Simulation summary

| Formula | Symmetry | Case | Functional | Remark | Result | experiment |
|---|---|---|---|---|---|---|
| triclinic PbSnS2 | P1 | Bi_Sn (site 3 of 3), substituted fraction x = 1/6 | DFT-HSE06 | doubtful: this method may have relaxed the cell to another structure than the given one | theoretical largest E_g near the Fermi energy 1.032 eV; theoretical E_LUMO − E_HOMO 0.000 eV | undoped PbSnS2 (Pnma): optical gap = 1.05 eV |
| orthorhombic TaVAl | Imma | neutral vanadium on the Ta site, pure-element reservoirs, 36-atom supercell | PET-OMat-S (machine-learned potential) | - | ΔE_f 0.71 eV | - |
| triclinic Zr6RuS | P-1 | - | r²SCAN+SOC | doubtful: it includes the strain energy of another functional's geometry | E_f -0.53 eV/atom | - |
| wurtzite InAs | P63mc | Al_In, doped with 5.56% aluminum | DFT-HSE06 | doubtful | theoretical largest E_g near the Fermi energy 0.535 eV; theoretical E_LUMO − E_HOMO 0.535 eV | InAs (wurtzite, P63mc): band gap = 0.44 eV (nanostructure, 300 K, polarized photocurrent spectroscopy) |
| (100)-oriented tetragonal La4SnSe3 surface | I4/mmm | t_film = 12.3 Å | DFT-HSE06 | - | electron work function 2.71 eV | - |
| MgCu2SiS2Se2 | Fmm2 | (110) surface, 13.8 Å film | DFT-PBEsol | - | ionisation energy 5.44 eV | - |
| tetragonal Ru2CoNiAl4 | I4/mmm | - | HISS | - | near-Fermi-level density of states (DOS, window half-width ≈ 0.2 eV) 0.266 states/eV per atom | - |
| (110)-oriented tetragonal CaSc4Zn5 surface | P4/mmm | t_film = 9.5 Å | DFT-r2SCAN | - | mean NN distance 2.841 Å; geometric slab thickness excluding atomic radii 8.128 Å; smallest interatomic separation 2.718 Å | - |
| tetragonal BeZnS2 | I-42d | - | r²SCAN+D3(BJ) | doubtful: it includes the strain energy of another functional's geometry | E_f -1.13 eV/atom | - |
| monoclinic As4TeS5 | Cm | - | r²SCAN+D3(BJ) | - | calculated density 4.298 g/cm^3; mean NN distance 2.388 Å; a-axis length 13.53 Å; lattice parameter b 3.644 Å; unit-cell parameter c 9.235 Å; ∠(a, c) of the conventional cell 94.24 deg | - |
| monoclinic Y4SbAsSe2 | P2/m | Ge_As, substituted fraction x = 1/4 | DFT-r2SCAN | - | near-Fermi-level density of states (DOS, window half-width ≈ 0.4 eV) 0.330 states/eV per atom | - |
| (100)-oriented orthorhombic Zr2Zn3 surface | Fdd2 | t_film = 4.6 Å | r²SCAN+SOC | - | electron work function 4.22 eV | - |
| ZrIrSn | P-62c | Cd substituting for Sn, 1 in 12 | PET-MAD-S 1.6 (machine-learned potential) | - | substitution energy E_sub 1.07 eV | - |
| triclinic Ba2Cd2SeS3O16 | P1 | - | DFT-r2SCAN | - | V/N 13.8 Å^3/atom | - |
| (010)-oriented monoclinic La2PtGa surface | P21/m | t_film = 6.5 Å | DFT-HSE06 | - | near-Fermi-level density of states (DOS, window half-width ≈ 0.2 eV) 0.827 states/eV per atom | - |
| SrCaRhGa | - | (11-20) film, about 11 Å thick (on the ordered crystal's own axes), with Sn for the outermost Ga | BEEF-vdW | - | near-Fermi-level density of states (DOS, window half-width ≈ 0.2 eV) 0.884 states/eV per atom | - |